Computed values

HSE06 predicts that Mn3Sb2 (space group P4_2/nmc) has a computed least direct gap of 1.14 eV. HSE06 gives PbSiTeO6 (space group P312) a computed least direct gap of 4.05 eV. HSE06 predicts that BaBr2F (space group C2/m) has a computed least direct gap of 3.30 eV. HSE06 predicts that rubidium tin bromide (RbSnBr3) (space group R-3) has a computed least direct gap of 3.92 eV. HSE06 predicts that KBiZr2O6 (space group R3) has a computed least direct gap of 4.83 eV. HSE06 gives RbVB2O6 (space group P2_1/c) a computed least direct gap of 5.10 eV. HSE06 predicts that Au2BiP2 (space group C2/m) has a computed least direct gap of 0.47 eV. HSE06+D3 predicts that InSb2Se4Br (space group C2/m) has a computed least direct gap of 1.63 eV, a density of 6.00 g/cm³ and an energy above competing phases of -7 meV/atom. In experiments on it, the band gap is 1.35 eV (UV-vis diffuse reflectance). HSE06 gives Ba2LuSbO6 (space group Fm-3m) a computed least direct gap of 5.50 eV, a computed band gap with spin-orbit coupling of 5.50 eV, a density of 7.59 g/cm³ and an energy above competing phases of -102 meV/atom. r²SCAN gives alpha-strontium germanate a computed least direct gap of 4.18 eV. As measured, SrGeO3 (cubic perovskite, Pm-3m) has a smallest direct gap of 3.5 eV. HSE06+D3 predicts that YAsBr6 (space group R3) has a computed least direct gap of 4.09 eV, a density of 4.34 g/cm³ and an energy above competing phases of 35 meV/atom. HSE06 predicts that Tl2Ag2ThTe4 (space group C2/m) has a computed least direct gap of 1.26 eV. HSE06 predicts that Ca5Zr3F22 (space group P2_12_12) has a computed least direct gap of 7.78 eV. HSE06+D3 gives InTeI (space group Pca2_1) a computed least direct gap of 2.48 eV, a density of 5.45 g/cm³ and an energy above competing phases of 8 meV/atom. In experiments on InTeI (monoclinic, P21/c), the density is 5.07 g/cm³ (experimental density, not X-ray). HSE06 predicts that CsNb(AsO4)2 (space group C2/m) has a computed least direct gap of 4.14 eV. HSE06 gives Ba3Hf2O7 (space group I4/mmm) a computed least direct gap of 5.29 eV.